Calculated properties

At the HSE06 level, W5V2 (C2/m, No. 12) shows a density of states within about 0.2 eV of the Fermi energy of 0.357 states/eV per atom.

At the SCAN+rVV10 level, a sheet of HfSe2 (R-3m) (4 layers) shows an IP of 5.83 eV.

At the HISS level, the point defect Ge_Sb in RbSbF3Br (P-1, No. 2) (1 in every 6 substituted) shows a calculated widest DOS gap near the Fermi level EF of 2.277 eV, a calculated E_LUMO − E_HOMO of 2.261 eV and a total spin moment per cell of 1 Bohr magnetons.

At the HSEsol level, CaZnF5 (C2/c) shows a density of states within about 0.4 eV of the Fermi energy of 0.348 states/eV per atom.

According to HSE12, a (100) slab of In5Hf2 (thickness ~10 Å, Mg replacing the outermost In atoms) has a density of states within about 0.2 eV of the Fermi energy of 0.670 states/eV per atom.

At the HSE06 level, the (100) surface of Sc4SbTe3 (I4/mmm) (5.8 Å film) (remark: doubtful) shows a density of states within about 0.2 eV of the Fermi energy of 0.532 states/eV per atom.

According to r2SCAN, the (001) surface of WCrB (Pnma) (10.6 Å film) has a surface energy γ of 3.74 J m-2.

According to LDA, AgAlS2 (Pna21) (remark: doubtful: it includes the strain energy of another functional's geometry) has a heat of formation of -0.82 eV atom⁻¹.

According to r2SCAN, CuAu-ordered copper indium sulfide (P-4m2, No. 115) has a cell length a of 3.932 angstrom and a lattice constant c of 5.488 angstrom. Experiment gives it a = 3.932, c = 5.498 Å (single crystal, single-crystal X-ray diffraction).

At the HSE06 level, ZnRh4Sc3 (R-3m, No. 166) (remark: doubtful: it includes the strain energy of another functional's geometry) shows a heat of formation of -1.15 eV atom⁻¹.

According to PET-OMAD-S (machine-learned potential), the point defect W_Rh (q = 0) (next to 10 Rh and 2 W) in Rh5W (P-62m, No. 189) (rhodium-rich, 36 atoms/cell) has an E_form of 0.62 eV.

At the RS-DDH level, AgCs3F4 (Immm, No. 71) shows a calculated widest DOS gap near the Fermi level EF of 6.142 eV and a calculated E_LUMO − E_HOMO of 6.142 eV.

At the AM05 level, the point defect Sn_Al in Al2CuRh3 (P4/mmm, No. 123) (1 in every 8 substituted) shows a density of states within about 0.4 eV of the Fermi energy of 0.536 states/eV per atom.

According to r2SCAN, Zn6Au2CaSr3 (Pm, No. 6) (remark: doubtful: the cell and its end members may not have kept one structure) has an alloy formation enthalpy from the Cm parent compounds Ca2AuZn3 and Sr2AuZn3 of 14.66 meV per atom.

According to HSE06, the point defect O_N (next to 6 Ta) in NbTa2CN2 (P3m1, No. 156) (1 in every 8 substituted) has a density of states within about 0.4 eV of the Fermi energy of 0.281 states/eV per atom.

At the HSE12s+SOC level, RbSbO2(001) surface (C2/c, No. 15) (d_slab = 7.0 Å) shows an electron affinity of 1.59 eV.

According to PBEsol, Mo3W2V3(010) surface (Immm, No. 71) (d_slab = 4.4 Å) has a workfunction of 4.68 eV.

According to r2SCAN, CuBa2F6 (Cmce, No. 64) has a heat of formation of -3.45 eV atom⁻¹.

According to HSE06, Mg2SrP2O8(10-11) surface (P-3, No. 147) (d_slab = 11.8 Å) has an IP of 7.56 eV.

At the PBEsol level, Sc3Pt2Ga3 (P-62m) shows a calculated electronic band gap of 0.00 eV.

According to PBEsol, Cu3SbTe4(110) surface (Pmn21, No. 31) (d_slab = 11.1 Å) has a density of states within about 0.2 eV of the Fermi energy of 0.558 states/eV per atom.

According to PBEsol, IrCaP(110) surface (I41md, No. 109) (d_slab = 11.7 Å) has a workfunction of 3.76 eV.

According to HSE06, the point defect Co_Ni in NiRb2As2 (C2/c, No. 15) (1 in every 6 substituted) (remark: doubtful: it includes the strain energy of another functional's geometry) has a substitutional energy of 0.49 eV.

According to PBEsol, the (100) surface of SmCu2Sn2 (P4/nmm) (4.4 Å film) has a workfunction of 4.13 eV.